C₄H₅NO₄Se in P1̄, +0.8% uniaxial strain along [010] | r²SCAN+D3(BJ) | computed min. direct gap 3.599 eV
HfSnS₄ in C2/m | TM | computed min. direct gap 1.011 eV
Mg₅Hg₂Se₃Te₄ in R3m | HSE | computed min. direct gap 1.249 eV
MgSnN2 in Cm | GW (G₀W₀@HSE06) | computed min. direct gap 2.058 eV; vs experiment: MgSnN2 (alloy, Fm-3m): band gap = 2.3 eV
Al₃B₂Sb₅ in I4̄m2, -4.5% biaxial strain in the (001) plane | HSE | computed min. direct gap 0.819 eV | ⟨σ∥⟩ (tension positive) -6.523 GPa
YSeCl in Pmmn | HSE06+D3 | computed min. direct gap 3.324 eV | 50th-percentile optical transition energy 7.523 eV
Mg₄SiGe₃N₈ in P4̄ | GGA-PBEsol | computed min. direct gap 3.008 eV
Ga₄Al₃In₃P₄Sb₆ in Cm, at 3 GPa | GGA-PBEsol (remark: doubtful: the gap is so narrow that the bands may be crossed or inverted) | computed min. direct gap 0.031 eV